Task: estimate the SevenNet-0 (machine-learned potential) result for RuCo2Ni2Si10 (R-3m, rhombohedral) (-2% biaxial strain in the (0001) plane).
Answer: cell volume per atom 13.3 Å3/atom

Q: What does MACE-MPA-0 (machine-learned potential) give for Mg3RuC4 (Immm, orthorhombic)?
A: The cell volume per atom is 11.3 Å3/atom.

Q: What does MACE-MPA-0 (machine-learned potential) give for YScIn2N4 (Cm)?
A: The cell volume per atom is 13.1 Å3/atom.

Task: estimate the MACE-MPA-0 (machine-learned potential) result for rhombohedral sodium niobate (R3c, rhombohedral).
Answer: cell volume per atom 12.6 Å3/atom
Measurements on it find a volume of 11.93 Å³/atom (84 K, diffraction).

Q: What does LDA give for CaCu5-type YNi5 (remark: doubtful)?
A: The cell volume per atom is 12.6 Å3/atom.
Measurements on it find a volume of 13.58 Å³/atom (diffraction).

Q: What does PBE give for Ba2Pd4PSb3 (P4mm)?
A: The cell volume per atom is 25.0 Å3/atom.

Task: estimate the r²SCAN result for ThBi2 (P4/nmm).
Answer: cell volume per atom 32.2 Å3/atom
Measurements on it find a volume of 31.27 Å³/atom (diffraction).

Q: What does LDA give for AsGaSe2Te (R3m)?
A: The cell volume per atom is 23.3 Å3/atom.

Q: What does LDA give for InAlSb2 (P3m1, trigonal)?
A: The cell volume per atom is 30.8 Å3/atom.

Task: estimate the PBE result for B5N2P3 (Imm2, orthorhombic) (+1% biaxial strain in the (010) plane).
Answer: cell volume per atom 9.4 Å3/atom

Q: What does PBEsol give for KCrCl3 (Pm-3m)?
A: The cell volume per atom is 23.1 Å3/atom.

Q: What does PBEsol give for Ta3NbC4 (Cmmm, orthorhombic)?
A: The cell volume per atom is 11.0 Å3/atom.

Task: estimate the PBE result for AuAg3 (Cmmm) (-1.5% uniaxial strain along [001]).
Answer: cell volume per atom 17.7 Å3/atom

Task: estimate the rigid-ion Morse (force field) result for GeSi2O6 (C2, monoclinic).
Answer: cell volume per atom 13.7 Å3/atom

Q: What does PBE+D3 give for InGaSSe (R3m, rhombohedral) (+0.8% biaxial strain in the (0001) plane)?
A: The cell volume per atom is 26.2 Å3/atom.

Task: estimate the PBE result for CdMn2Te3 (P-3m1, trigonal).
Answer: cell volume per atom 25.6 Å3/atom